ZrTi3O8 in C222 / HSE06 hybrid DFT / theoretical VBM–CBM gap 3.74 eV
CrSb2 in Fdd2 / DFT (PBEsol) / theoretical VBM–CBM gap 0.00 eV [measured: CrSb2 (marcasite/loellingite type, Pnnm): band gap 0.16 eV (300 to 550 K, thermal gap, from slope Eg/2kT, resistivity vs temperature)]
MnP-type iron arsenide, at 5 GPa / r2SCAN meta-GGA / theoretical VBM–CBM gap 0.00 eV [measured: FeAs (Pnma) at ambient pressure: band gap 0 eV (metallic, no gap)]
Hf2 O8 Si1 Ti1 in I-4m2 / HSE03 / theoretical VBM–CBM gap 5.27 eV
defect chalcopyrite zinc thiogallate / HSE06@PBE / theoretical VBM–CBM gap 3.19 eV
InCuO in C2/m / DFT (PBE) / theoretical VBM–CBM gap 0.00 eV
S8 Sn3 Zr1, sheet / DFT-LDA / theoretical VBM–CBM gap 0.59 eV
LaYO3 in P3m1 / HSE03 / theoretical VBM–CBM gap 5.33 eV
ordered MgZr₀.₅Ti₀.₅O₃ in I4mm / r2SCAN0 / theoretical VBM–CBM gap 5.39 eV
B2NP in C2/m / DFT-LDA / theoretical VBM–CBM gap 0.33 eV
Co1 Pd1 in Pm-3m / r2SCAN meta-GGA / theoretical VBM–CBM gap 0.00 eV [measured: Pd0.5Co0.5 (alloy): band gap 0 eV (metallic, no gap)]
CuInSe2 in P3m1 / HSE06+D3(BJ) / theoretical VBM–CBM gap 0.00 eV [measured: CuInSe2 (chalcopyrite, I-42d): band gap 1.04 eV]